DFT results

compound & space group & system & expt. & functional & remark & result \\
\hline
triclinic CuAl(PO4)F & P-1 & - & - & derived from HSE06, and from the study of self-trapping (r2SCAN, with the carrier's self-interaction removed), with any spin-orbit correction & - & calculated band gap, with any spin-orbit shift, less the depth of the self-trapped hole's level 2.90 eV \\
MgZnO2 & Pmmn & - & - & r2SCAN+rVV10 & - & volume 9.4 Å³ per atom \\
monoclinic Rh2SiSb & P21/m & - & - & DFT-PBEsol & - & density 9.17 g/cm³; energy above competing phases 59 meV/atom; states at Fermi level 0.18 per eV per atom \\
LaCdON & R-3m & - & - & DFT-r2SCAN & - & energy of formation -1.64 eV per atom \\
tetragonal Cu3Be3AlSiTe8 & P-4 & (110) surface plane & - & r2SCAN+rVV10 & may be polar & surface energy 0.60 J/m² \\
monoclinic SrSiN2 & P21/c & (100) surface plane & - & DFT-r2SCAN & - & adsorption energy of whole H2 in r2SCAN -0.10 eV \\
c-BN & - & - & bulk modulus 377 GPa (synchrotron powder diffraction in a diamond anvil cell to 66 GPa) & DFT-r2SCAN & - & bulk modulus 389 GPa \\
monoclinic NaPt8 & C2/m & (001) surface plane & - & DFT-r2SCAN & - & surface energy 1.21 J/m² \\
monoclinic Sc7IrMo8O32 & C2/m & - & - & DFT-r2SCAN & - & density 5.40 g/cm³; energy above competing phases 97 meV/atom; cohesive energy 6.20 eV/atom \\
monoclinic NiNb7S16 & P2/m & - & - & DFT-HSE06 & - & calculated band gap 0.29 eV \\
monoclinic AgMo2(PO4)3 & C2 & (100) surface plane, on: anion & - & r2SCAN+U & - & adsorption energy of H on an anion -1.60 eV \\
orthorhombic Ca2LaYGa2O8 & Pmc21 & - & - & DFT-r2SCAN & - & density 4.63 g/cm³; energy above competing phases 5 meV/atom; cohesive energy 5.97 eV/atom \\
La3AlN & P63/mmc & (21-30) surface & - & DFT-r2SCAN & - & work function 2.74 eV \\
monoclinic Sr2BiScO6 & P21/c & - & - & r2SCAN+rVV10 & - & net moment 0.00 μB per atom \\
trigonal Pt2Ag & P-3m1 & - & - & r2SCAN+D4 & - & density 17.66 g/cm³; energy above competing phases 33 meV/atom; states at Fermi level 0.93 per eV per atom \\
orthorhombic Nb2Fe2CoSi & Cmcm & (110) surface plane & - & DFT-r2SCAN & - & work function 4.59 eV \\
tetragonal LiPa3O8 & I4/mmm & - & - & B3LYP & - & volume 12.8 Å³ per atom \\
trigonal Tl2TiF6 & P-3m1 & - & - & DFT-PBEsol & - & bulk modulus 32 GPa \\
Pt3PbSb2 & Cmcm & - & - & DFT-r2SCAN & - & net moment 0.00 μB per atom \\
tetragonal ScMg2BTe & P4/mmm & (100) surface plane & - & r2SCAN+rVV10 & - & surface energy 1.00 J/m² \\
orthorhombic TaCoSi & Pnma & - & - & DFT-r2SCAN & - & shear modulus 150 GPa; Young's modulus 376 GPa \\
hexagonal CrRe3N2 & P-6m2 & non-spin-polarized & - & DFT-r2SCAN & - & volume 10.8 Å³ per atom \\
monoclinic Li4MgZn11In20Te8Se36 & C2 & neutral vacancy on the Te sublattice, Te-rich conditions & - & r2SCAN+rVV10 & - & defect formation energy 2.76 eV \\
ZnIr2S4 & Fd-3m & (100) surface & - & DFT-r2SCAN & - & surface energy 1.13 J/m² \\